Computed values

When Janus MoSSe (space group P3m1) (on the lattice of GeSSe) is calculated with DFT (LDA) (remark: doubtful), the density of states within about 0.2 eV of the Fermi energy is 0.425 states/eV per atom. When NbP (niobium phosphide) (space group P-6m2) is calculated with revPBE, the density of states within about 0.2 eV of the Fermi energy is 0.253 states/eV per atom and the Fermi velocity averaged over the Fermi surface is 3.119 10⁵ m/s. When AgAlS2 (silver aluminum sulfide) (space group P3m1) is calculated with DFT-PBEsol, the average volume per atom is 17.9 Å³ per atom. As measured, it has a volume of 18.14 Å³/atom (diffraction). We ran PET-OMat-S (machine-learned potential) on CaZrPt6B (calcium zirconium platinum boride) (space group P4mm) and found that its ΔEf is -0.85 eV/atom. We ran MACE-MPA-0 (machine-learned potential) on Na2SO (space group P31m) (+1% biaxial strain in the (0001) plane) and found that its average volume per atom is 18.2 Å³ per atom. When In2AlBP4 (space group Cm) is calculated with PET-OMAD-S (machine-learned potential), the ΔEf is -0.11 eV/atom. When ScGa2N3 (scandium gallium nitride) (space group P3m1) is calculated with DFT-r2SCAN, the calculated Eg^dir is 2.485 eV. We ran DFT-r2SCAN on NaFeO2 (sodium iron oxide) (space group C2/m) ([001] axis strained by +2%, remaining dimensions unchanged) and found that its largest atomic spin magnetic moment is 4.075 μB. Measurements on unstrained NaFeO2 (β, Pna21) find an ordered moment of 4.2 μB (for Fe, 290 K). We ran DFT-r2SCAN on Cu3Au-type Pd3Mn and found that its magnetic moment per atom is 1.24 Bohr magnetons per atom. We ran GFN1-xTB (tight binding) on NbW2MoSe8 (niobium tungsten molybdenum selenide) (space group Pmm2) (-1.5% equibiaxial strain in (010)) (remark: doubtful: the average over energy may be far from the value at the Fermi level itself, and can even change the other way) and found that its density of states within about 0.4 eV of the Fermi energy is 0.311 states/eV per atom. When Ba2ZrTiO6 (barium zirconium titanium oxide) (space group P4/mmm) (initial symmetry Pmm2) is calculated with SevenNet-l3i5+D3(BJ) (machine-learned potential), the relative energy vs. the P4/mmm polymorph is 0.00 meV atom⁻¹. We ran CHGNet 0.3.0 (machine-learned potential) on HfTiCSi (space group R3m) (+4.5% equibiaxial strain in (0001)) and found that its energy relative to the unstrained structure is 30.70 meV atom⁻¹ and its half-trace of the in-plane stress tensor (compression negative) is 7.529 GPa. We ran LDA (VWN) on C (space group Fd-3m) (-1% equibiaxial strain in (001)) and found that its calculated Eg^dir is 5.503 eV. In experiments on unstrained C (diamond, Fd-3m), the smallest direct gap is 7.3 eV (Γ25'v to Γ15c). When oldhamite (CaS) (pressure: 3 GPa) is calculated with DFT-r2SCAN, the average volume per atom is 22.2 Å³ per atom. When CaS (Fm-3m) at ambient pressure is measured, the volume is 23.03 Å³/atom (diffraction). We ran DFT (LDA) on MgSnN2 (magnesium tin nitride) (space group P3m1) (pressure: 5 GPa) and found that its average volume per atom is 13.2 Å³ per atom. We ran DFT-PBE on RbKSn2O3 (rubidium potassium tin oxide) (space group R-3m) (+1% equibiaxial strain in (0001)) and found that its energy relative to the unstrained structure is 1.338 meV atom⁻¹ and its half-trace of the in-plane stress tensor (compression negative) is 0.877 GPa.